## HfZr₃Se₈ (P3̄m1), (0001)-plane biaxial strain: +1.6%
DFT (LDA) results
remark: doubtful: the gap is so narrow that the bands may be crossed or inverted
calculated minimum direct band gap: 0.168 eV

## GaBNAs (P-6m2)
PBE+D3(BJ) results
elastic modulus C13: 3.80 GPa
elastic modulus C33: 32.68 GPa
elastic modulus C44: 6.63 GPa
VRH Poisson's ratio: 0.260

## MgZn₃O₄ (Amm2)
PBE0@PBE results
calculated minimum direct band gap: 3.872 eV
experimental value: Mg0.25Zn0.75O (alloy, wurtzite, P63mc): band gap = 3.8 eV (film, 300 K, optical absorption)

## TiS₃ (P2₁/m), (001)-plane biaxial strain: +1.5%
GW (G0W0 from PBE) results
calculated minimum direct band gap: 1.047 eV
experimental value: unstrained TiS3 (P21/m): band gap = 1.3 eV

## TiSiO₄ (P2₁/c)
DFT-PBEsol results
calculated minimum direct band gap: 1.488 eV

## Nd2NiO4 (Fmmm), at 10 GPa
hybrid DFT (HSE06) results
magnetization M: 0.00 μB per atom

## YbMg₂Bi₂ (P3̄m1), (0001)-plane biaxial strain: -1.2%
DFT-PBE results
remark: 4f levels left out
strain-induced change in total energy: 2.350 meV/atom
half-trace of the in-plane stress tensor (compression negative): -1.042 GPa

## FeB-type TiB
WC results
electronic density of states near the Fermi level (within about 0.2 eV): 0.493 states/eV per atom

## Mo3CrN4 (C2/m), +1% uniaxial strain along [0001]
DFT-PBEsol results
V/N: 9.4 Å³/atom

## CsCl-type CsBr
DFT (r2SCAN) results
V/N: 40.5 Å³/atom

## Mg₂YVO₆ (Cmcm)
DFT (r2SCAN) results
magnetization M: 0.00 μB per atom

## hcp Tc
DFT (LDA) results
electronic density of states near the Fermi level (within about 0.2 eV): 1.056 states/eV per atom
⟨vF⟩: 5.162 10⁵ m/s